crystal; space group; case; lab value; method; remark; result
Ca1 H1 I1; P4/nmm; conduction-band electrons; -; HSE06 + spin-orbit coupling; -; "thermopower at 900 K for a doping level of 1e+18 cm⁻³ -608 μV K⁻¹; thermopower at 900 K for a doping level of 1e+19 cm⁻³ -410 μV K⁻¹; thermopower at 900 K for a doping level of 1e+20 cm⁻³ -221 μV K⁻¹; thermopower at 900 K for a doping level of 1e+21 cm⁻³ -92 μV K⁻¹"
Ba1 N3 W1; C2/m; -; -; r²SCAN + spin-orbit coupling; The undoped crystal's own electrons and holes change the coefficient by 10 μV/K or more up to 10¹⁸ per cm³ at 900 K, and the second set's often at heavier doping and lower temperature too. Those values hang on the gap, and on giving electrons and holes the same relaxation time. r2SCAN usually makes a gap too narrow. HSE06 gives these bands a gap of 2.02 eV; intrinsic Seebeck coefficient at 900 K with DOS scattering -128 μV K⁻¹
P2 Si1 Sr1; I-42d; -; -; r2SCAN; -; "Fröhlich coupling constant α for electrons 0.903; stabilisation energy of the electron polaron 25 meV; polaron mass for electrons 0.63 mₑ; hole Fröhlich parameter α_h 0.788; polaron binding energy E_p (holes) 23 meV; polaron-renormalised hole mass 0.51 mₑ"
O8 Rh1 Sr4 Ta1; Cmmm; conduction-band electrons; -; r²SCAN + spin-orbit coupling; -; "thermopower at 600 K for a doping level of 1e+18 cm⁻³ -572 μV K⁻¹; thermopower at 600 K for a doping level of 1e+19 cm⁻³ -374 μV K⁻¹; thermopower at 600 K for a doping level of 1e+20 cm⁻³ -178 μV K⁻¹; thermopower at 600 K for a doping level of 1e+21 cm⁻³ -60 μV K⁻¹"
Ca2LaSbO6; Pc; -; -; r2SCAN; signs depend on the cell's orientation; "d31 -1.9 pC/N; d32 2.3 pC/N; d33 -0.2 pC/N; d35 4.8 pC/N"
Ca1 P3; P-1; conduction-band electrons; -; r²SCAN + spin-orbit coupling; The undoped crystal's own electrons and holes change the coefficient by 10 μV/K or more up to 10¹⁹ per cm³ at 300 K, up to 10¹⁹ at 600 K and up to 10²⁰ at 900 K, and the second set's often at heavier doping and lower temperature too. Those values hang on the gap, and on giving electrons and holes the same relaxation time. r2SCAN usually makes a gap too narrow. HSE06 gives these bands a gap of 0.33 eV; "thermopower at 600 K for a doping level of 1e+18 cm⁻³ -4 μV K⁻¹; thermopower at 600 K for a doping level of 1e+19 cm⁻³ -54 μV K⁻¹; thermopower at 600 K for a doping level of 1e+20 cm⁻³ -74 μV K⁻¹"
Lu3 O7 Ta1; C2221; -; -; r2SCAN; -; "frequency of the strongest IR mode 307 cm-1; integrated IR intensity (strongest peak) 1100 km/mol; total IR intensity 11151 km/mol; highest LO frequency of the IR-active modes 913 cm-1"
ordered BaSe0.2S0.8; Immm; temperature: 300 K; -; r²SCAN+rVV10; -; "phononic part of the thermal conductivity 5.3 W/mK; lattice thermal conductivity without isotope scattering 5.3 W/mK; lattice thermal conductivity at a grain size of 100 nm 2.8 W/mK; thermal diffusivity of the lattice 4.4 mm²/s; constant-volume volumetric heat capacity ρc_v 1.20 MJ/(m³ K); heat-capacity-weighted anharmonic phonon linewidth as a percentage of frequency 2.3"
alpha-Ca(BH4)2; Fddd; -; -; r2SCAN; -; "frequency of the strongest IR mode 2447 cm-1; integrated IR intensity (strongest peak) 918 km/mol; total IR intensity 4195 km/mol; highest LO frequency of the IR-active modes 2482 cm-1"
O5 Pb3 Ti1; P21; -; -; r2SCAN; -; "energy above the convex hull 32 meV atom⁻¹; energy of cohesion 4.97 eV per atom; crystallographic density D_x 7.66 g/cm^3; formation enthalpy with spin-orbit coupling -1.847 eV per atom"
ZnInGaTeS3; P1; -; -; r²SCAN and r²SCAN+rVV10; -; highest LO frequency of the IR-active modes 365 cm-1
Al2 As2 Ga2 O9; Pbam; -; -; r2SCAN; -; "1D u_rms(Ga) at 298 K 0.066 Å; 1D u_rms(Al) at 298 K 0.063 Å; 1D u_rms(As) at 298 K 0.066 Å; 1D u_rms(O) at 298 K 0.087 Å"
Ge1 Pd1 S1; Pca21; holes; -; HSE06 + spin-orbit coupling; -; "thermopower at 600 K for a doping level of 1e+18 cm⁻³ 244 μV K⁻¹; thermopower at 600 K for a doping level of 1e+19 cm⁻³ 400 μV K⁻¹; thermopower at 600 K for a doping level of 1e+20 cm⁻³ 221 μV K⁻¹; thermopower at 600 K for a doping level of 1e+21 cm⁻³ 104 μV K⁻¹"
Cu1 La3 S7 Si1; P63; -; -; r2SCAN; -; "max. thickness-shear k² 3.2 %; largest effective transverse piezoelectric coefficient of a clamped film 0.60 C m⁻²; max. energy harvesting FoM 2.6 GPa"
ZrGeTeSe3; Cmc21; holes; -; r²SCAN + spin-orbit coupling; The undoped crystal's own electrons and holes change the coefficient by 10 μV/K or more up to 10¹⁸ per cm³ at 600 K and up to 10¹⁹ at 900 K, and the second set's often at heavier doping and lower temperature too. Those values hang on the gap, and on giving electrons and holes the same relaxation time. r2SCAN usually makes a gap too narrow. HSE06 gives these bands a gap of 0.86 eV; "thermopower at 600 K for a doping level of 1e+18 cm⁻³ 445 μV K⁻¹; thermopower at 600 K for a doping level of 1e+19 cm⁻³ 317 μV K⁻¹; thermopower at 600 K for a doping level of 1e+20 cm⁻³ 142 μV K⁻¹; thermopower at 600 K for a doping level of 1e+21 cm⁻³ 37 μV K⁻¹"
Sr5V3O13; P63/m; -; -; r2SCAN; -; "energy above the convex hull 20 meV atom⁻¹; energy of cohesion 5.89 eV per atom; crystallographic density D_x 4.07 g/cm^3"
Cu2 Ge1 Mg1 Te4; I-42m; -; -; r²SCAN+rVV10; -; "frequency of the highest phonon mode 274 cm-1; maximum longitudinal phonon frequency at the Gamma point 274 cm-1; average phonon wavenumber 138 cm-1; first-moment Debye temperature 264 K; max. phononic bandgap width 33 cm-1; zero-point vibrational energy 25.6 meV atom⁻¹"
Bi1 Ir1 Zr1; F-43m; holes; -; r²SCAN + spin-orbit coupling; The undoped crystal's own electrons and holes change the coefficient by 10 μV/K or more up to 10¹⁸ per cm³ at 600 K and up to 10¹⁹ at 900 K, and the second set's often at heavier doping and lower temperature too. Those values, of which some even have their sign reversed, hang on the gap, and on giving electrons and holes the same relaxation time. HSE06 gives these bands a gap of 0.77 eV; "thermopower at 900 K for a doping level of 1e+18 cm⁻³ -61 μV K⁻¹; thermopower at 900 K for a doping level of 1e+19 cm⁻³ 350 μV K⁻¹; thermopower at 900 K for a doping level of 1e+20 cm⁻³ 291 μV K⁻¹; thermopower at 900 K for a doping level of 1e+21 cm⁻³ 150 μV K⁻¹"
Ag3 Ca4 F12; Im-3; -; -; r2SCAN; -; "1D u_rms(Ag) at 0 K 0.052 Å; 1D u_rms(Ca) at 0 K 0.050 Å; 1D u_rms(F) at 0 K 0.076 Å"
Ag2 Ge1 S4 Zn1; Pmn21; -; -; r²SCAN + spin-orbit coupling; The undoped crystal's own electrons and holes change the coefficient by 10 μV/K or more up to 10¹⁸ per cm³ at 900 K, and the second set's often at heavier doping and lower temperature too. Those values hang on the gap, and on giving electrons and holes the same relaxation time. r2SCAN usually makes a gap too narrow. HSE06 gives these bands a gap of 1.89 eV; intrinsic Seebeck coefficient at 900 K -480 μV K⁻¹
Co1 O6 Sr2 W1; C2/m; -; Co1 O6 Sr2 W1 (I4/m): highest zone-centre phonon 850 cm⁻¹ (powder, 295 K, unpolarised Raman scattering); r²SCAN+U; "has imaginary modes; without LO-TO splitting"; highest optical phonon frequency at Γ 842 cm-1
In7GaP8; F-43m; -; -; r2SCAN; signs depend on the cell's orientation; second harmonic generation (SHG) coefficient d14 -68.1 pm/V
K1 O2 Tl1; R-3m; -; -; r²SCAN + spin-orbit coupling; The undoped crystal's own electrons and holes change the coefficient by 10 μV/K or more up to 10¹⁸ per cm³ at 900 K, and the second set's often at heavier doping and lower temperature too. Those values hang on the gap, and on giving electrons and holes the same relaxation time. r2SCAN usually makes a gap too narrow. HSE06 gives these bands a gap of 2.04 eV; intrinsic Seebeck coefficient at 900 K with DOS scattering -658 μV K⁻¹
brannerite-type MnV2O6; C2/m; at 300 K; -; r²SCAN+U; -; "median MFP of heat-carrying phonons 4.3 nm; κ-weighted median phonon speed 3.1 km/s; median phonon lifetime (heat-carrying modes) 1.6 ps"